DFT results

MgSc2HfO6 (P-3m1) was studied in r²SCAN, where its E_form equals -3.43 eV per atom.

Within rev-vdW-DF2, SrPbAsI (Pmm2, No. 25) is found to have an E_form of -0.77 eV per atom.

Within GGA-PBEsol, LiCuO (Cmcm, No. 63) is found to have an E_form of -1.11 eV per atom. As measured, LiCuO (I4/mmm) has a formation enthalpy of -391.1 kJ/mol (powder, 298 K, HCl solution calorimetry at room temperature).

Within GGA-PBE, WTi2VO8 (Pmmm, No. 47) is found to have an E_form of -2.55 eV per atom.

Within rev-vdW-DF2, ordered Sn1.5Ge0.5C (P63mc, No. 186) is found to have an E_form of 0.73 eV per atom.

SnZnPF (P4/mmm, No. 123) was studied in GGA-PBE, where its E_form equals -0.67 eV per atom.

Within WC, RbKGeF6 (P3m1) (remark: doubtful: it includes the strain energy of another functional's geometry) is found to have an E_form of -2.75 eV per atom.

Within GGA-PBE, Y2Co3Si5 (C2/c, No. 15) is found to have an E_form of -0.78 eV per atom.

Within GGA-PBEsol, α-Si3N4 (P31c) is found to have an E_form of -1.22 eV per atom. In experiments on it, the formation enthalpy is -828.9 kJ/mol (α).

Within GGA-PBE, PbNi3SnS2 (R-3m, No. 166) is found to have an E_form of -0.35 eV per atom.

Hf2NTe (Pmm2, No. 25) was studied in GGA-PBE, where its E_form equals -0.67 eV per atom.

Li2SrSiO4 (P3121) was studied in MACE-MPA-0 (machine-learned potential), where its E_form equals -2.81 eV per atom.

Within PBE+D3(BJ)-ATM+SOC, VTa (P-3m1, No. 164) is found to have an E_form of 0.36 eV per atom.

ordered K0.5Rb0.5Au (Fm-3m, No. 225) was studied in PET-OMAD-S (machine-learned potential), where its E_form equals -0.09 eV per atom.

C3Si7 (R3m) was studied in PET-MAD-S 1.6 (machine-learned potential), where its E_form equals 0.19 eV per atom.

ordered Zr0.5Ti0.5N (P4/mmm, No. 123) was studied in DFT-LDA, where its E_form equals -2.10 eV per atom.